Sr3Ga2As4 (C2/c), gap: own, wavelength: 1550, thickness: 500
functional: r2SCAN with independent particles and r2SCANh's gap, at long wavelengths
independent-particle refractive index in the long-wavelength limit: 2.97
long-wavelength birefringence in the independent-particle approximation: 0.182

Ba2Fe2As4O11 (I4/mcm), gap: HSE06, wavelength: 589, thickness: 500
functional: r2SCAN+U with independent particles and HSE06's gap, at long wavelengths
independent-particle refractive index in the long-wavelength limit: 1.94
long-wavelength birefringence in the independent-particle approximation: 0.014

Na2TeO3 (P21/c), gap: HSE06, wavelength: 589, thickness: 500
functional: r2SCAN with independent particles and HSE06's gap, at long wavelengths
independent-particle refractive index in the long-wavelength limit: 1.86
long-wavelength birefringence in the independent-particle approximation: 0.134

MgTa2O6 (Pbcn), gap: HSE06, wavelength: 800, thickness: 500
functional: r2SCAN with independent particles and HSE06's gap, at long wavelengths
independent-particle refractive index in the long-wavelength limit: 2.03
long-wavelength birefringence in the independent-particle approximation: 0.067
experimental value: MgTa2O6 (P42/mnm): refractive index 2.07 (in the basal plane, direct focusing in a polarizing microscope)

monoclinic Sr(IO3)2·H2O (P2_1/c), gap: own, wavelength: 589, thickness: 500
functional: r2SCAN with independent particles and r2SCAN0's gap, at long wavelengths
independent-particle refractive index in the long-wavelength limit: 1.754
long-wavelength birefringence in the independent-particle approximation: 0.065

BaTi2O5 (Cmcm), gap: HSE06, wavelength: 589, thickness: 500
functional: r2SCAN with independent particles and HSE06's gap, at long wavelengths
independent-particle refractive index in the long-wavelength limit: 2.226
long-wavelength birefringence in the independent-particle approximation: 0.146

pyrochlore yttrium dititanate (Fd-3m), gap: HSE06, wavelength: 589, thickness: 500
functional: r2SCAN with independent particles and HSE06's gap, at long wavelengths
independent-particle refractive index in the long-wavelength limit: 2.18
long-wavelength birefringence in the independent-particle approximation: 0.000
experimental value: refractive index 2.34 (quoted bulk value)

tetragonal Ga2SbP (P-4m2), gap: HSE06, wavelength: 589, thickness: 500
functional: r2SCAN with independent particles and HSE06's gap, at long wavelengths
independent-particle refractive index in the long-wavelength limit: 3.363
long-wavelength birefringence in the independent-particle approximation: 0.060

hexagonal zinc molybdenum nitride ZnMoN2 (P6_3mc), gap: own, wavelength: 589, thickness: 500
functional: r2SCAN with independent particles and r2SCANh's gap, at long wavelengths
independent-particle refractive index in the long-wavelength limit: 3.423
long-wavelength birefringence in the independent-particle approximation: 0.390

monoclinic AsSe2 (C2), gap: own, wavelength: 589, thickness: 500
functional: r2SCAN with independent particles and r2SCANh's gap, at long wavelengths
independent-particle refractive index in the long-wavelength limit: 2.785
long-wavelength birefringence in the independent-particle approximation: 0.476

La2Fe2Se5 (Cmc21), gap: own, wavelength: 589, thickness: 500
functional: r2SCAN with independent particles and r2SCAN's gap, at long wavelengths
independent-particle refractive index in the long-wavelength limit: 3.815
long-wavelength birefringence in the independent-particle approximation: 1.190

orthorhombic palladium phosphide sulfide (PdPS) (Pbcn), gap: HSE06, wavelength: 1550, thickness: 500
functional: r2SCAN with independent particles and HSE06's gap, at long wavelengths
independent-particle refractive index in the long-wavelength limit: 3.296
long-wavelength birefringence in the independent-particle approximation: 0.647

monoclinic TiBa2OF6 (Cc), gap: own, wavelength: 589, thickness: 500
functional: r2SCAN with independent particles and HSE06's gap, at long wavelengths
independent-particle refractive index in the long-wavelength limit: 1.63
long-wavelength birefringence in the independent-particle approximation: 0.132

Li7TaO6 (R3), gap: HSE06, wavelength: 589, thickness: 500
functional: r2SCAN with independent particles and HSE06's gap, at long wavelengths
independent-particle refractive index in the long-wavelength limit: 1.787
long-wavelength birefringence in the independent-particle approximation: 0.032

V4O7 (P-1), gap: HSE06, wavelength: 589, thickness: 100
functional: r2SCAN+U with independent particles and HSE06's gap, at long wavelengths
independent-particle refractive index in the long-wavelength limit: 2.78
long-wavelength birefringence in the independent-particle approximation: 0.481

CaBiTaO5 (P21), gap: HSE06, wavelength: 589, thickness: 500
functional: r2SCAN with independent particles and HSE06's gap, at long wavelengths
independent-particle refractive index in the long-wavelength limit: 2.15
long-wavelength birefringence in the independent-particle approximation: 0.094